First-principles data

Crystal  Space group  System  Functional  Cell volume per atom [Å³/atom]  measured
ordered GeS0.5Te0.5  Cm  biaxial ε∥ = +2%, (001) plane  r2SCAN  25.3  -
KLiBi2O6  R32  under 3 GPa pressure  PBEsol  13.2  -
SnSi5C2Ge4  Cm  -  PBE  18.7  -
AuFeV2O7  C2  -  PET-OMat-S (machine-learned potential)  13.6  -
Ge2SiN4  Imma  Imma starting geometry no. 1  PBEsol  9.4  -
Janus SnSSe  P3m1  -  PET-MAD-S 1.6+D3(BJ) (machine-learned potential)  24.4  -
BiSbSTe2  Pm  biaxial ε∥ = +0.75%, (001) plane  PBEsol  30.7  -
TiSiO4  C2/m  -1.5% uniaxial strain along [010]  r2SCAN  9.9  -
Mn2Fe3  Fmmm  uniaxially strained by -2.4% along [010]  PBEsol  10.6  -
Tl3CeF6  Fm-3m  at 1 GPa  SevenNet-l3i5 (machine-learned potential)  23.0  -
CaC2-type SrC2  -  -  PBEsol  18.7  volume 19.09 Å³/atom (diffraction)
NbW  Cmmm  -  PW91  17.0  -